Simulation summary

| compound | symmetry | case | experiment | method | remark | result |
|---|---|---|---|---|---|---|
| KLaCl4 | P4/mmm | - | - | PET-MAD-S 1.6 (machine-learned potential) | - | bulk modulus 30 GPa |
| Ge2Sb2Se5 | Cm | - | - | DFT (r2SCAN) | - | unit-cell parameter a 12.74 Å; cell parameter along the b axis 5.707 Å; c lattice constant 8.977 Å; mass density 5.419 g/cc; mean nearest-neighbor separation 2.621 Å; lattice parameter β (conventional cell) 132.6 ° |
| VNb2CN2 | P-3m1 | in the TaNb2CN2 lattice | - | DFT (PBEsol) | - | magnetic moment 0.08 μB/atom |
| NiGe4 | P3_121 | (0001) in-plane biaxial strain of +2%, no out-of-plane cell relaxation | - | SevenNet-0 (machine-learned potential) | - | strain energy per atom 6.379 meV/atom; ⟨σ_∥⟩ (tension positive) 2.798 GPa |
| Rb2CuAuCl2Br4 | I4/mmm | - | - | HLE17 | - | effective mass of electrons 0.61 m₀ |
| RuRh8 | I4/mmm | - | - | PET-OMAD-S (machine-learned potential) | without LO-TO splitting | maximum zone-center phonon frequency (no LO-TO splitting) 238 1/cm |
| BaRhO6I | P312 | pressurized to 15 GPa | - | r2SCAN+rVV10 | - | effective mass of electrons 1.21 m₀ |
| MnSbS2Br | C2/m | - | volume = 23.38 Å³/atom (diffraction) | DFT (LDA) | - | volume 21.4 Å^3/atom |
| SrO | P63/mmc | - | SrO (Fm-3m): electron mass = 0.77 m_e (polaron, Hall mobility) | MS0 | - | effective mass of electrons 0.73 m₀ |
| V2CoGa | Immm | +3.38% shear strain between [001] and [010] | - | LAK | - | N(E) within ~0.2 eV of E_F 0.888 states/eV per atom; avg. Fermi velocity v_F 2.587 10⁵ m/s |
| Sc3Au5 | P4/mmm | - | - | DFT (r2SCAN) | - | volume 18.7 Å^3/atom |
| PtCoAl | P6_3/mmc | - | - | hybrid DFT (HSE06) | - | magnetic moment 0.54 μB/atom |